Simulation summary

When AuNiTi2 in P4mm (biaxial ε∥ = -1.2%, (100) plane) is calculated with MACE-MPA-0 (machine-learned potential), the V/N is 15.1 Å^3/atom.
When ZnCaPH in R-3m is calculated with r2SCAN meta-GGA, the V/N is 16.6 Å^3/atom.
We ran DFT (PBEsol) on Al5C3N in P6_3mc (biaxial ε∥ = +3%, (10-10) plane) and found that its V/N is 11.8 Å^3/atom. When unstrained Al5C3N (P63mc) is measured, the volume is 11.22 Å³/atom (diffraction).
We ran MS-B86bl on ZrTi2C in C2/m and found that its V/N is 15.7 Å^3/atom.
We ran r2SCAN meta-GGA on Cs4I3F in Pm-3m and found that its V/N is 54.3 Å^3/atom.
We ran DFT-LDA on MgCuNi2C in P4/mmm and found that its V/N is 10.8 Å^3/atom.
We ran AM05 on rhombohedral potassium niobate (+1.5% strain applied along the [1-100] axis) and found that its V/N is 13.0 Å^3/atom. As measured, unstrained KNbO3 (P4mm) has a volume of 12.98 Å³/atom (diffraction).
We ran DFT (PBEsol) on InBaSiH in P3m1 and found that its V/N is 22.3 Å^3/atom.
When PNO2Br6 in C2/m is calculated with optB88-vdW, the V/N is 23.2 Å^3/atom.
We ran r2SCAN meta-GGA on Ga2InNAs2 in Cm and found that its V/N is 19.9 Å^3/atom.
When Co5Ni in P2/m is calculated with r2SCAN+rVV10, the V/N is 10.6 Å^3/atom.
When rock-salt ScP in Fm-3m is calculated with BLYP, the V/N is 19.6 Å^3/atom. When it is measured, the volume is 18.74 Å³/atom (diffraction).
We ran PET-OMAD-S (machine-learned potential) on ordered In0.5Ga0.5P0.75As0.25 in R3m and found that its V/N is 23.4 Å^3/atom.
When ordered In0.5Ga0.5As0.25Sb0.25P0.5 in Pm is calculated with HISS, the V/N is 25.1 Å^3/atom.
We ran DFT-LDA on AlGaS3 in R3c and found that its V/N is 17.1 Å^3/atom.
When BaCuP in P63/mmc is calculated with WC, the V/N is 22.6 Å^3/atom.
We ran r2SCAN+D3(BJ)-ATM on Cu2PS4 in I-42m (+1.2% biaxial strain in the (001) plane) and found that its V/N is 19.0 Å^3/atom.
We ran r2SCAN+rVV10 on SnCdTe2 in P3m1 and found that its V/N is 33.0 Å^3/atom.
When BiPd4Mn4Sb3 in P-43m is calculated with PET-OMat-S (machine-learned potential), the V/N is 20.4 Å^3/atom.
When CoScC2 in Amm2 is calculated with optB88-vdW, the V/N is 10.5 Å^3/atom.
When Ru3HfB in Pm-3m is calculated with DFT (PBEsol), the V/N is 13.5 Å^3/atom.
When RbKPdBrCl3 in Pm is calculated with vdW-DF2, the V/N is 32.9 Å^3/atom.
When BiLuLi2Te4 in P2/m is calculated with DFT (PBEsol), the V/N is 27.7 Å^3/atom.
When AlGa2As3 in C222_1 is calculated with r2SCAN meta-GGA, the V/N is 22.8 Å^3/atom.
When LuAlO3 in P-6m2 is calculated with SevenNet-l3i5 (machine-learned potential), the V/N is 14.2 Å^3/atom.
We ran PET-OMAD-S (machine-learned potential) on AlSiP in Cm and found that its V/N is 20.4 Å^3/atom.
We ran r2SCAN meta-GGA on CsSbF6 in Fm-3m and found that its V/N is 28.9 Å^3/atom. When CsSbF6 (R-3) is measured, the volume is 18.62 Å³/atom (diffraction).
We ran r2SCAN+rVV10 on Sr2Fe2OS2F2 in I4/mmm and found that its V/N is 15.9 Å^3/atom. Experimentally, it has a volume of 16.32 Å³/atom (293 K, diffraction).
We ran HSEsol+SOC on CsK3Cu3Ag in Pmm2 and found that its V/N is 35.3 Å^3/atom.
When NaI2 in C2/m is calculated with r2SCAN meta-GGA, the V/N is 39.5 Å^3/atom.
When ordered Sn0.25Si0.75 in Cmcm (biaxial ε∥ = -1%, (001) plane) is calculated with GFN1-xTB (tight binding), the V/N is 23.6 Å^3/atom.
We ran r2SCAN meta-GGA on CrSrF6 in R-3 and found that its V/N is 15.0 Å^3/atom. Experiment gives CrSrF6 (R-3m) a volume of 12.52 Å³/atom (diffraction).